* C26H16Se2 (space group P2_1/c): vdW-DF2 computed band gap 2.1 eV
* C4Cl3CoO4Sn (space group R3): PBEsol+DMFT largest lasting moment of a d shell in the paramagnet 0.033 μB, largest instantaneous moment of a d shell 1.278 μB
* MnFeCoNi (space group R3m), +3% biaxial strain in the (0001) plane: PBEsol density of states within about 0.2 eV of the Fermi level 1.405 states/eV per atom, mean Fermi velocity 2.425 10⁵ m/s, spin polarisation near the Fermi level -13.17 %, largest spin moment on one atom 2.330 μB, energy relative to the unstrained cell 27.11 meV/atom, mean in-plane stress, positive in tension 12.96 GPa
* SrTi3O7 (space group P21/m): HSE06 computed smallest direct gap 4.361 eV
* HfS2O6 (space group P-3m1): LDA mean electron effective mass 0.84 electron masses
* La2W2C3 (space group C2/m): r²SCAN density 9.233 g/cm³, mean distance to the nearest neighbour 2.224 Å, lattice constant a 11.63 Å, lattice constant b 4.119 Å, lattice constant c 5.611 Å, β of the conventional cell 114.2 °
* CaRuO4 (space group I4_1/amd): MACE-MPA-0 (machine-learned potential) volume 15 Å³ per atom
* alpha-Sr2VO4 (space group I4/mmm): HSE06 computed band gap 0.0 eV [experimental value: Sr2VO4 (I4/mmm): band gap 0.2 eV (film, optical conductivity)]
* SnZnGe2O6 (space group R3), R3 order with 100% unlike pairs: SevenNet-l3i5 (machine-learned potential) volume 11 Å³ per atom
* Hf2ZrTiO8 (space group P-42m), +1% biaxial strain in the (001) plane, other dimensions held: PBEsol lowest optical phonon at the zone centre (negative if imaginary) 95.80 cm⁻¹, mean electronic relative permittivity 5.644, long-wavelength refractive index (mean over directions) 2.376, birefringence (extraordinary less ordinary index) 0.002
* Pb2CdSSe2 (space group I4mm): r²SCAN computed band gap 0.2 eV
* MnHg3Se4 (space group P-43m), -0.5% biaxial strain in the (111) plane: PBEsol density of states within about 0.2 eV of the Fermi level 0.062 states/eV per atom, spin polarisation near the Fermi level 61.44 %, largest spin moment on one atom 4.135 μB, magnetocrystalline anisotropy (positive for an easy axis) 0.000 meV/atom, magnetocrystalline anisotropy per volume (positive for an easy axis) 0.003 MJ/m³, energy relative to the unstrained cell 0.388 meV/atom
* SbAsSe (space group P4/nmm): r²SCAN density of states within about 0.2 eV of the Fermi level 0.327 states/eV per atom
* HfPdSb (space group P-62m), +1% biaxial strain in the (0001) plane: BLYP density of states within about 0.2 eV of the Fermi level 0.766 states/eV per atom
* SrCuTiH6 (space group F-43m): PET-OMat-S (machine-learned potential) lowest optical phonon at the zone centre (negative if imaginary) 134.1 cm⁻¹
* Pd3Co2In2 (space group C2/m), -3% biaxial strain in the (100) plane: PBEsol+SOC (remark: doubtful: the average over energy may be far from the value at the Fermi level itself, and can even change the other way) density of states within about 0.2 eV of the Fermi level 0.838 states/eV per atom
* ScAgIn2 (space group Fm-3m): r²SCAN shear modulus (Hill average) 18.65 GPa, Young's modulus (Hill average) 51.39 GPa, elastic constant C11 90.69 GPa, elastic constant C12 59.99 GPa, elastic constant C44 21.23 GPa, Poisson's ratio (Hill average) 0.378
* HfZr3N4 (space group C2/m), +1.5% uniaxial strain along [100]: HSE06 computed band gap 0.0 eV
* Sc5MnPd4 (space group P4/mmm), spins alternating (110) planes: PBEsol+SOC density of states within about 0.4 eV of the Fermi level 0.876 states/eV per atom, largest orbital moment on one atom, in size 0.015 μB
* RuFeP4 (space group P2/m), +2% biaxial strain in the (001) plane: rMS-RPBEl energy relative to the unstrained cell 14.99 meV/atom, mean in-plane stress, positive in tension 8.706 GPa
* C4H16Cl4FeN2 (space group P2_1/c), at 1 GPa: r2SCAN+D3(BJ) largest spin moment on one atom 3.472 μB
* NiCuZn2Se4 (space group I-42m): TASK density of states within about 0.2 eV of the Fermi level 0.671 states/eV per atom
* Ta2ReS4Se2 (space group P3m1): r2SCAN+rVV10 (remark: doubtful: the run may have ended in a false, metastable or unconverged electronic or spin state) net magnetic moment 0.0 μB per atom
* Rb2KNaCu2P2 (space group Pm): r²SCAN formation energy -0.4 eV per atom